Calculated properties

When NbMoS$_4$ (#160) ([1$\bar{1}$00] axis strained uniaxially by -0.8%) is calculated with PBE+D3(BJ), the a-axis lattice constant is 3.210 Å, the c lattice constant is 35.27 Å, the calculated density is 4.993 g/cm³, the mean nearest-neighbor separation is 2.424 Å, the min. S–1NN distance is 2.406 Å and the largest S–ligand distance in the first coordination shell is 2.451 Å.

When MgPd (#221) (keeping the MgAu lattice) is calculated with DFT (PBE), the density of states within about 0.2 eV of the Fermi energy is 0.484 states/eV per atom and the mean carrier speed at the Fermi energy is 7.932 10⁵ m/s.

When WN (P63mc) is calculated with DFT (PBE) (remark: doubtful: it includes the strain energy of another functional's geometry), the formation energy per atom is -0.1 eV atom⁻¹. In the lab, WN (phase not stated) shows a formation enthalpy of -24 kJ/mol, or -0.124 eV/atom.

We ran DFT (PBEsol) on PdZnPb$_8$ (#21) and found that its largest Pb–ligand distance in the first coordination shell is 2.983 Å.

We ran r2SCAN meta-GGA on Pb$_2$SiSe$_4$ (#14) ([001] axis strained uniaxially by +2%) and found that its a-axis lattice constant is 8.611 Å, its cell length b is 7.272 Å, its c lattice constant is 14.11 Å, its calculated density is 5.988 g/cm³, its mean nearest-neighbor separation is 2.460 Å and its min. Se–1NN distance is 2.273 Å. Measurements on Pb2SiSe4 (P21/c) find a = 8.567, b = 7.074, c = 13.616 Å (diffraction, on the paper's own axes).

We ran AM05 on CrVO$_4$ (#31) and found that its density of states within about 0.4 eV of the Fermi energy is 0.476 states/eV per atom and its maximum local spin moment is 2.098 Bohr magnetons. Experiment gives CrVO4 (CrVO4 type, Cmcm) an ordered moment of 2.1 μB (for Cr, neutron diffraction).

We ran SCAN on Ti$_2$CN (#59) ([010] axis strained uniaxially by +0.8%) and found that its density of states within about 0.2 eV of the Fermi energy is 0.278 states/eV per atom.

We ran TPSS on Li$_2$TaNbSe$_6$ (#146) and found that its calculated minimum direct band gap is 0.465 eV.

When Cs2NiF6 (Fm-3m) is calculated with r2SCAN meta-GGA, the m$_e$* is 5.39 m₀.

When PbHg$_4$S$_5$ (#44) (ε$_{biax}$ = +2% in the (100) plane, all other strains zero) is calculated with PBE+D3, the m$_e$* is 0.57 m₀.

We ran DFT-LDA on YSn$_3$ (#221) (remark: doubtful) and found that its density of states within about 0.2 eV of the Fermi energy is 0.476 states/eV per atom and its mean carrier speed at the Fermi energy is 7.248 10⁵ m/s.

When hexagonal La2O3 (P-3m1) (-3% biaxial strain in the (0001) plane) is calculated with r2SCAN meta-GGA, the cell volume per atom is 16 Å3/atom. As measured, unstrained La2O3 (Ia-3) has a volume of 18.62 Å³/atom (diffraction).

We ran rev-vdW-DF2 on a two-dimensional structure of SnGeSb$_4$Te$_8$ (uniaxial Δa/a$_0$ = +1%, with a the shortest lattice vector) and found that its conduction band minimum below the vacuum level is 4.3 eV.

We ran SCAN on Ruddlesden-Popper Sr2HfO4 (I4/mmm) and found that its calculated minimum direct band gap is 4.305 eV.

When Ti$_2$MoPtSi$_4$ (#6) ((001) in-plane biaxial strain of +3%) is calculated with r2SCAN meta-GGA, the largest Mo–ligand distance in the first coordination shell is 2.813 Å and the strain component in the direction normal to (001) is -4.312 %.

We ran DFT (PBEsol) on YGa2AlN4 (Pm) and found that its calculated minimum direct band gap is 1.808 eV.